[HSE06] InGaSe2 [P-3m1], Cd substituting for Ga, under -1.2% of biaxial strain in the (0001) plane, 1 in 8 (remark: doubtful): calculated width of the largest electronic gap close to EF = 1.194 eV, total spin moment per cell = 0.500 Bohr magnetons, maximum atom-resolved spin moment = 0.069 Bohr magnetons
[r2SCAN] CdS [I-4m2], biaxially strained by +2% in the (001) plane: calculated width of the largest electronic gap close to EF = 1.379 eV, calculated E_LUMO − E_HOMO = 1.379 eV [measured: unstrained CdS (wurtzite, P63mc): band gap = 2.41 eV (direct)]
[WC] ordered Sn0.5Si0.5O2 [C2221]: calculated width of the largest electronic gap close to EF = 2.994 eV, calculated E_LUMO − E_HOMO = 2.994 eV
[r2SCAN] kesterite-type Cu2ZnSnS4 (remark: doubtful): calculated width of the largest electronic gap close to EF = 0.483 eV
[RPBE] GaBP2 [P3m1], neutral interstitial phosphorus (P_i), 36-site supercell: calculated width of the largest electronic gap close to EF = 0.365 eV, calculated E_LUMO − E_HOMO = 0.000 eV
[PBEsol] orthorhombic InS [Pnnm], neutral In vacancy, 32-atom cell (remark: doubtful): calculated width of the largest electronic gap close to EF = 0.539 eV, calculated E_LUMO − E_HOMO = 0.000 eV [measured: undoped InS (Pnnm): band gap = 1.9 eV (single crystal, 300 K, optical measurements)]
[PBE] Cs2PtCl6 [Fm-3m]: calculated width of the largest electronic gap close to EF = 2.020 eV, calculated E_LUMO − E_HOMO = 2.020 eV [measured: optical gap = 2.16 eV (powder)]
[PBE+D3(BJ)] BiSbN2F2 [C2/c], neutral bismuth on the antimony site (BiSb), 24-site supercell: calculated width of the largest electronic gap close to EF = 1.093 eV, calculated E_LUMO − E_HOMO = 1.093 eV
[PBE] Zn15P2S13 [P1], near configuration: calculated width of the largest electronic gap close to EF = 1.390 eV, calculated E_LUMO − E_HOMO = 0.000 eV
[r2SCAN] ordered Sn0.25Ge0.25Si0.5O2 [Pm]: calculated width of the largest electronic gap close to EF = 3.149 eV, calculated E_LUMO − E_HOMO = 3.149 eV
[r2SCAN0] ordered Zr0.5Hf0.5SSe [P-3m1], neutral hydrogen interstitial defect (H_i), 24-site supercell: calculated width of the largest electronic gap close to EF = 0.610 eV, calculated E_LUMO − E_HOMO = 0.000 eV
[r2SCAN] ordered Mg0.5Zn0.5O [Pm], neutral vacancy on the magnesium sublattice (VMg) (site 3 of 3), 24-site supercell: calculated width of the largest electronic gap close to EF = 1.948 eV, calculated E_LUMO − E_HOMO = 0.000 eV [measured: Mg0.5Zn0.5O (alloy): band gap = 4.5 eV (film)]
[vdW-DF-cx] molybdenite (MoS2) [P63/mmc]: calculated width of the largest electronic gap close to EF = 0.753 eV, calculated E_LUMO − E_HOMO = 0.753 eV
[PBE] InSi2TaO8 [I-4m2], Cd substituting for In, 1 in 4 (remark: doubtful: the moment doesn't fit the electron count, so bands are partly filled on this k-mesh): calculated width of the largest electronic gap close to EF = 3.522 eV, calculated E_LUMO − E_HOMO = 0.000 eV
[PBE0] ordered Ge0.5Si0.5O2 [Cmmm], neutral germanium on the silicon site (GeSi), 24-site supercell: calculated width of the largest electronic gap close to EF = 5.631 eV, calculated E_LUMO − E_HOMO = 5.631 eV
[r2SCAN] InGa2P2As [Cm]: calculated width of the largest electronic gap close to EF = 1.314 eV, calculated E_LUMO − E_HOMO = 1.314 eV
[HSE06] HfSnGe2O8 [Cmm2], neutral vacancy on the oxygen sublattice (VO) (site 2 of 4), 24-site supercell: calculated width of the largest electronic gap close to EF = 2.188 eV, calculated E_LUMO − E_HOMO = 2.188 eV
[SCAN] Ge3Si [P-4m2], B substituting for Si, 1 in 8: calculated width of the largest electronic gap close to EF = 0.469 eV, calculated E_LUMO − E_HOMO = 0.000 eV
[r2SCAN] Mg3Zn2CdO6 [P31m]: calculated width of the largest electronic gap close to EF = 1.834 eV, calculated E_LUMO − E_HOMO = 1.834 eV
[mBJ] Al2PAs [R3m], under -1.2% of biaxial strain in the (0001) plane ({111} on the underlying cubic axes): calculated width of the largest electronic gap close to EF = 1.987 eV, calculated E_LUMO − E_HOMO = 1.987 eV
[PBE] rhombohedral BaTiO3 [R3m], titanium-site tantalum (TaTi), 1/7 substitution: calculated width of the largest electronic gap close to EF = 2.090 eV, calculated E_LUMO − E_HOMO = 0.000 eV [measured: undoped BaTiO3 (perovskite): band gap = 3.4 eV (thermal gap (electron-hole ionisation enthalpy), extrapolated to 0 K)]
[PBEsol] Al3AsSb2 [Cm], under -1% of biaxial strain in the (001) plane: calculated width of the largest electronic gap close to EF = 1.007 eV, calculated E_LUMO − E_HOMO = 1.007 eV
[PBE] Ga3AlN4 [Cm], neutral Al vacancy (site 1 of 2), 32-atom cell: calculated width of the largest electronic gap close to EF = 0.753 eV, calculated E_LUMO − E_HOMO = 0.000 eV [measured: Al0.25Ga0.75N (alloy): optical gap = 4.2 eV (film, nanostructure, 10 K, approximate absorption edge, waveguide layer in GaN quantum dot heterostructure, photoluminescence excitation)]
[PBE0] MgSe2O5 [Pbcn], neutral Mg vacancy, 32-atom cell: calculated width of the largest electronic gap close to EF = 3.793 eV, calculated E_LUMO − E_HOMO = 3.793 eV